DFT results

normal spinel Mg2TiO4, in the Fe2TiO4 lattice / HSE06 hybrid DFT / calculated band gap 6.32 eV
ordered Ga0.2Al0.8P (space group I-4m2, No. 119), (001) biaxial strain, ε = +1% / HSE06 hybrid DFT / calculated band gap 2.21 eV
zinc-blende BeSe (space group F-43m, No. 216), uniaxial strain ε = -2.4% along [111] / PBE+D3(BJ) / calculated band gap 2.37 eV; vs experimental value: unstrained BeSe (F-43m): band gap = 4.2 eV
Cs2NaAlCl6 (space group Fm-3m) / vdW-DF2 / calculated band gap 3.62 eV
2H-PbI2, (0001) biaxial strain, ε = -3.6% / GW (G₀W₀@PBE) / calculated band gap 3.06 eV; vs experimental value: unstrained PbI2 (P-3m1): band gap = 2.55 eV (a direct gap, at about 4 K, from the exciton series)
CuAlAs2P2 (space group C2, No. 5) / B3PW91 / calculated band gap 2.00 eV
RhCo (space group P-6m2, No. 187) / rVV10 / calculated band gap 0.00 eV
AgLiCu2Te2 (space group P-3m1, No. 164), in the NaLiCu2Te2 lattice / DFT (PBE) / calculated band gap 0.00 eV
tetragonal HfO2 / DFT (PBE) / calculated band gap 4.68 eV; vs experimental value: HfO2 (monoclinic, P21/c): band gap = 5.8 eV
PtTe (space group P6_3/mmc, No. 194) / DFT-LDA / calculated band gap 0.00 eV; vs experimental value: PtTe (orthorhombic): band gap = 0 eV (a metal, no gap)
Ba2CaWO6 (space group I4/m, No. 87), (110) biaxial strain, ε = -4.5% / HSE06@PBE / calculated band gap 4.66 eV; vs experimental value: unstrained Ba2CaWO6 (I4/m): optical gap = 3.6 eV (at room temperature, from the onset of optical absorption)
RbKO (space group P4/nmm) / PBE0@PBE / calculated band gap 3.72 eV